First-principles data

BAlAsBi [P3m1]; PBE0; theoretical minimum direct energy gap: 1.170 eV
K2CdSe2O6 [R-3m], at the lattice parameters of Rb2CdSe2O6; DFT (PBEsol) (remark: without LO-TO splitting); highest phonon wavenumber at q = 0 (without LO–TO splitting): 783 cm⁻¹
CdCl2-type cobalt chloride [R-3m]; rev-vdW-DF2; V/N: 19.9 Å³ per atom; vs experiment: volume 21.09 Å³/atom (diffraction)
ordered Ge0.25Si0.75O2 [C2], ε_biax = +1.2% in the (001) plane; HSE06@PBE; theoretical energy band gap: 6.79 eV
ordered ZnS0.5Se0.5 [F-43m]; DFT (PBE); formation enthalpy: -0.74 eV atom⁻¹
MgAg [Pm-3m]; DFT (PBEsol); D(E) averaged from about 0.2 eV below to about 0.2 eV above EF: 0.266 states/eV per atom; Fermi velocity averaged over the Fermi surface: 13.36 10⁵ m/s
LiMnAs [P4/nmm]; DFT (PBEsol); mass density: 5.287 g cm⁻³; mean nearest-neighbour distance: 2.479 angstrom; cell parameter a: 3.677 angstrom; lattice constant c: 6.356 angstrom; ⟨d⟩ from the Mn site to its 4 NNs: 2.389 angstrom; vs experiment: LiMnAs (LiMnP type, P4/nmm): density 4.02 g/cm³ (measured density)
silica [C2/c]; DFT (PBE); cell parameter a: 8.955 angstrom; unit cell dimension b: 5.023 angstrom; lattice constant c: 8.957 angstrom; mass density: 2.132 g cm⁻³; mean nearest-neighbour distance: 1.620 angstrom; conventional unit-cell parameter β: 111.7 degrees; vs experiment: SiO2 (hexagonal): density 2.65 g/cm³ (298 K)